Calculated properties

According to HSE06@PBE, a sheet of Sn3S4Se2 (+0.5% biaxial strain in its plane) (remark: doubtful) has a conduction band minimum below the vacuum level of 4.86 eV.
According to SevenNet-l3i5 (machine-learned potential), Cd₃BN₃ (P4/mmm) (+2% [100] uniaxial strain) has a volume of 14.2 Å^3/atom.
According to GFN1-xTB (tight binding), wurtzite InP (P6₃mc) has a G_VRH of 25.50 GPa, a polycrystalline Young's modulus (Hill) of 67.96 GPa, an elastic stiffness coefficient c11 of 103.4 GPa, an elastic stiffness coefficient c12 of 52.00 GPa, an elastic stiffness coefficient c13 of 43.20 GPa and an elastic stiffness coefficient c33 of 126.6 GPa. Measurements on InP (F-43m) find a shear modulus of 33 GPa and a Young's modulus of 89 GPa.
At the r2SCAN level, Pd₆Ge₂Si (P6̄2m) (P6̄2m ordered phase, 50% dissimilar pairs) shows an electronic DOS in a window of about ±0.4 eV centered on the Fermi energy of 0.231 states/eV per atom.
According to PW91, HfSn₃Se₈ (Pm3̄m) has a computed electronic band gap of 0.00 eV.
According to HSE06@PBE, Cs₂MgH₂F₂ (I4/mmm) (-3% [001] uniaxial strain) has a computed lowest direct band-gap energy E_dir of 5.062 eV.
According to PBEsol, Cd₃ZnSeTe₃ (R3m) has a lowest Γ-point phonon frequency excluding acoustic modes (imaginary reported as negative) of 23.29 cm⁻¹.
According to r2SCAN, Co (Fm3̄m) has a total magnetic moment per atom of 1.84 Bohr magnetons per atom. Measurements on it find a saturation moment per atom of 1.7 μB (close-packed cubic).
At the WC level, LaB₆ (Pm3̄m) (under 6 GPa) shows a volume of 9.8 Å^3/atom. As measured, LaB6 (Pm-3m) at ambient pressure has a volume of 10.26 Å³/atom (diffraction).
At the PET-MAD-S 1.6 (machine-learned potential) level, BiGaN₂ (R3̄m) shows a G_VRH of 50.13 GPa, a polycrystalline Young's modulus (Hill) of 137.7 GPa, an elastic stiffness coefficient c11 of 263.2 GPa, an elastic stiffness coefficient c12 of 166.7 GPa, an elastic stiffness coefficient c13 of 108.9 GPa and an elastic stiffness coefficient c33 of 334.2 GPa.
At the PBEsol level, Sc3Al2N5 (Immm) (remark: doubtful) shows an average high-frequency dielectric constant of 8.805.
At the PBE level, ErAl₂ (Fd3̄m) (remark: doubtful: the run may have ended in a false, metastable or unconverged electronic or spin state) shows a total magnetic moment per atom of 0.81 Bohr magnetons per atom. In the lab, it shows a saturation moment per atom of 2.37 μB (MgCu2 type (C15), 0 K).
At the PBEsol level, Mn₃S₂Se (I4̄m2) (spin-polarized, FM) shows a total magnetic moment per atom of 2.37 Bohr magnetons per atom.
According to HSE06@PBE, SnSi₅C₆ (Cm) (ε_biax = -3% in the (001) plane, all other strains zero) has a computed electronic band gap of 2.14 eV.
According to WC, CoSi₂ (I4/mmm) has an electronic DOS in a window of about ±0.2 eV centered on the Fermi energy of 0.366 states/eV per atom and a mean Fermi velocity ⟨v_F⟩ of 5.734 10⁵ m/s.
According to MACE-MPA-0 (machine-learned potential), ordered CuS₀.₅Se₀.₅ (P3m1) has a volume of 19.6 Å^3/atom.
According to rev-vdW-DF2, ordered SnS₀.₅Se₀.₅ (Amm2) (lattice parameters set to Pb₂SSe values) has a computed electronic band gap of 0.57 eV.
According to PET-OMAD-S (machine-learned potential), Y₃In₂Al₂GaN₈ (Cm) (+1.2% [100] uniaxial strain) has a ΔE vs. the undeformed cell of 1.456 meV atom⁻¹ and an applied uniaxial stress (σ > 0 for tension) of 3.199 GPa.
At the HSE06 level, InTe (P6₃/mmc) shows a computed electronic band gap of 0.71 eV. Experiment gives InTe (P63/mmc) a band gap of 2.1 eV (film, 1 layer, scanning tunnelling spectroscopy).
According to r2SCAN, Mn₂FeNi₃ (Pmmm) (-3% [100] uniaxial strain) has a total magnetic moment per atom of 1.84 Bohr magnetons per atom.
At the PBE+D3(BJ) level, LuGa₃O₆ (Cm) (under biaxial strain of +1.2% in the (010) plane) shows a CBM effective mass of 0.25 mₑ.
According to PBE, Pd has an elastic stiffness coefficient c44 of 64.72 GPa, a Poisson's ratio (Voigt–Reuss–Hill average) of 0.383, an isotropic aggregate V_P of 4.436 km/s, a polycrystalline transverse sound velocity of 1.934 km/s and an elastic Debye temperature θ_D of 262.1 K. In experiments on Pd (Fm-3m), the C44 is 71.2 GPa (0 K, low-temperature limit), the Poisson's ratio is 0.39 (fcc, 298 K, annealed), the longitudinal speed of sound is 4540 m/s (fcc, 293 K), the transverse speed of sound is 1900 m/s, or 1.9 km/s (fcc) and the Debye temperature is 275 K.
According to PBE, a two-dimensional (2D) nanosheet of GeBiSbTe₄ (+2% equibiaxial in-plane strain) (remark: without LO-TO splitting) has a highest Γ-point phonon frequency of 167 cm⁻¹.
At the GFN1-xTB (tight binding) level, wurtzite InN (P63mc) (+1% biaxial strain in the (10-10) plane) shows a volume of 17.6 Å^3/atom. In the lab, unstrained InN (P63mc) shows a volume of 15.39 Å³/atom (diffraction).